Computed values

W2Be10C7 (R3m); DFT-r2SCAN; volume 7.5 Å3/atom
InIrGd (P$\bar{6}$2m); DFT-r2SCAN; volume 21.6 Å3/atom
Al$_{8}$Ni$_{7}$Ti$_{6}$Si$_{8}$ (Fm$\bar{3}$m); DFT-r2SCAN; volume 13.2 Å3/atom
Fe$_{15}$Mn$_{2}$Ce$_{2}$ (R$\bar{3}$m); DFT-PBE; volume 13.2 Å3/atom
Ga$_{5}$Mg$_{2}$ (I4/mmm); DFT-PBE; volume 19.4 Å3/atom
pyrochlore Sn$_{2}$Lu$_{2}$O$_{7}$; DFT-HSE06; volume 12.4 Å3/atom
CuMgAs (P6$_{3}$mc); DFT-r2SCAN; volume 17.4 Å3/atom [expt.: CuMgAs (P4/nmm): volume 16.31 Å³/atom (diffraction)]
kesterite ZnAg$_{2}$GeS$_{4}$ (I$\bar{4}$); r2SCANh; volume 21.5 Å3/atom
Ba$_{2}$GeH$_{4}$ (Fmm2); DFT-HSE06; volume 19.2 Å3/atom
1T-Gd$_{2}$CCl$_{2}$ (P$\bar{3}$m1); r2SCAN+rVV10; volume 22.4 Å3/atom [expt.: volume 23.20 Å³/atom (diffraction)]
Ni$_{5}$SbO$_{8}$ (Immm); r2SCAN+U; volume 10.6 Å3/atom
Al$_{3}$Os$_{4}$Ta$_{5}$Li$_{4}$ (I$\bar{4}$2m); DFT-PBE; volume 15.1 Å3/atom
In$_{2}$BaTe$_{4}$ (I422); DFT-r2SCAN; volume 38.6 Å3/atom
Fe$_{4}$Bi$_{2}$O$_{9}$ (Pbam); r2SCAN+U; volume 13.7 Å3/atom [expt.: volume 13.43 Å³/atom (diffraction)]
Al$_{2}$RuEu (Cmcm); DFT-PBE; volume 20.3 Å3/atom
AlAg$_{2}$BS$_{4}$ (Pc); DFT-r2SCAN; volume 18.7 Å3/atom
VNiB (Pnma); DFT-PBE; volume 9.6 Å3/atom
PdCs$_{2}$I$_{5}$Br (Fmm2); DFT-r2SCAN; volume 41.3 Å3/atom
LiFeO2 (Immm); r2SCAN+U; volume 13.4 Å3/atom
Be$_{3}$CuTi$_{2}$ (R$\bar{3}$m); DFT-PBE; volume 11.7 Å3/atom
CaFe2Se4 (P4/nbm); DFT-r2SCAN; volume 24.5 Å3/atom
Ti$_{6}$O$_{11}$ (Imm2); r2SCAN+U; volume 12.1 Å3/atom [expt.: Ti6O11 (P-1): volume 10.53 Å³/atom (diffraction)]
MoAgF$_{8}$ (P4$_{2}$/m); r2SCAN+U; volume 14.2 Å3/atom
IrSr$_{3}$Cl$_{3}$ (Pm$\bar{3}$m); DFT-r2SCAN; volume 30.0 Å3/atom